Crystal & Space group & Theory & Remark & Magnetic moment [μB per atom] & experiment \\
\hline
Tb$_{3}$AuO$_{6}$ & No. 2 & r2SCANh & 4f moments left out & 0.00 & - \\
Ni$_{3}$(PO$_{4}$)(P$_{2}$O$_{7}$) & No. 14 & r2SCAN+U & - & 0.00 & - \\
Fe$_{3}$Co$_{3}$Si$_{2}$ & No. 160 & r2SCAN & - & 1.38 & Fe1.5Co1.5Si (alloy, Fm-3m): saturation moment per atom 1.405 μB (1.8 K, SQUID magnetometry) \\
MgZn3S4 & P-43m & HSE06 & - & 0.00 & - \\